Calculated properties

Formula & Symmetry & observed & Method & Remark & Result \\
\hline
Gd3AlO6 & Cmc21 & - & r²SCAN & the magnetic order is undecided & maximum local magnetic moment 6.86 Bohr magnetons; saturation magnetic polarisation J_s 0.60 T; magnetic energy difference ΔE = E_other − E_FM (lowest-energy other order) -3 meV per magnetic atom \\
rhombohedral Co₃(HPO₃)₂(OH)₂ & R3̄m & - & r²SCAN+U+rVV10 & the magnetic order is undecided & maximum local magnetic moment 2.57 Bohr magnetons; saturation magnetic polarisation J_s 0.58 T; magnetic energy difference ΔE = E_other − E_FM (lowest-energy other order) 0.0 meV per magnetic atom \\
orthorhombic Y₇AlW₈O₃₂ & Fmm2 & - & r²SCAN+U & the magnetic order is undecided & maximum local magnetic moment 0.44 Bohr magnetons; saturation magnetic polarisation J_s 0.16 T; magnetic energy difference ΔE = E_other − E_FM (lowest-energy other order) 0.0 meV per magnetic atom \\
monoclinic Sr₁₅Ag₄O₂₄ & P2 & - & r²SCAN & - & maximum local magnetic moment 0.28 Bohr magnetons; saturation magnetic polarisation J_s 0.00 T; magnetic energy difference ΔE = E_other − E_FM (lowest-energy other order) -3 meV per magnetic atom \\
trigonal LaI₂ & P3̄m1 & - & r²SCAN+D4 & the magnetic order is undecided & maximum local magnetic moment 0.05 Bohr magnetons; saturation magnetic polarisation J_s 0.01 T; magnitude of the spin polarisation P at the Fermi energy 8 %; magnetic energy difference ΔE = E_other − E_FM (lowest-energy other order) 0.4 meV per magnetic atom \\
triclinic Eu₂B₂O₅ & P1̄ & - & r²SCAN & the magnetic order is undecided & maximum local magnetic moment 6.70 Bohr magnetons; saturation magnetic polarisation J_s 1.31 T; magnetic energy difference ΔE = E_other − E_FM (lowest-energy other order) 1 meV per magnetic atom \\
monoclinic BiCr₈TiSn₇As₇O₄₈ & C2 & - & r²SCAN+U & the magnetic order is undecided & maximum local magnetic moment 2.43 Bohr magnetons; saturation magnetic polarisation J_s 0.09 T; magnetic energy difference ΔE = E_other − E_FM (lowest-energy other order) -2 meV per magnetic atom \\
monoclinic CoTi₂Te₄ & P2/c & - & r²SCAN & - & maximum local magnetic moment 1.84 Bohr magnetons; saturation magnetic polarisation J_s 0.07 T; magnitude of the spin polarisation P at the Fermi energy 87 %; magnetic energy difference ΔE = E_other − E_FM (lowest-energy other order) -11 meV per magnetic atom \\
triclinic GaTi₁₄Sn₄RuO₄₀ & P1̄ & - & r²SCAN & - & maximum local magnetic moment 1.56 Bohr magnetons; saturation magnetic polarisation J_s 0.00 T; magnetic energy difference ΔE = E_other − E_FM (lowest-energy other order) -1 meV per magnetic atom \\
hexagonal Nb₂Fe₃Co₉P₇ & P6̄ & - & r²SCAN & - & maximum local magnetic moment 2.26 Bohr magnetons; saturation magnetic polarisation J_s 0.51 T; magnitude of the spin polarisation P at the Fermi energy 76 %; magnetic energy difference ΔE = E_other − E_FM (lowest-energy other order) 49 meV per magnetic atom \\
tetragonal spinel CoV₂O₄ & - & CoV2O4 (cubic spinel, Fd-3m): ordered moment = 2.89 μB (for Co, 5 K, neutron powder diffraction); CoV2O4 (spinel, Fd-3m): saturation moment per atom = 0.19 μB & r²SCAN+U & - & maximum local magnetic moment 2.47 Bohr magnetons; saturation magnetic polarisation J_s 0.16 T; magnetic energy difference ΔE = E_other − E_FM (lowest-energy other order) -55 meV per magnetic atom \\
cubic FeCoAlSi & F4̄3m & - & r²SCAN & - & maximum local magnetic moment 0.64 Bohr magnetons; saturation magnetic polarisation J_s 0.00 T; magnitude of the spin polarisation P at the Fermi energy 0.00 %; magnetic energy difference ΔE = E_other − E_FM (lowest-energy other order) -19 meV per magnetic atom \\